Computed values

r²SCAN+rVV10 shifted to the HSE06 gap run on (NH4)2SO4 (Pna21) finished: absorption threshold for vertical transitions at α = 1 μm⁻¹ = 8.62 eV, calculated absorption onset energy minus bandgap = 1.35 eV, absorption threshold for vertical transitions at α = 10 μm⁻¹ = 9.29 eV, direct optical absorption coefficient α at λ = 589 nm = 0.00 per μm, limiting efficiency of a 0.5-micrometre-thick solar cell based on the direct absorption spectrum = 0.0 %
r²SCAN run on Ni2TiSn (Cmcm, no. 63) finished: mean atomic volume = 14.3 Å³ per atom [observed: Ni2TiSn (Fm-3m): volume = 14.11 Å³/atom (diffraction)]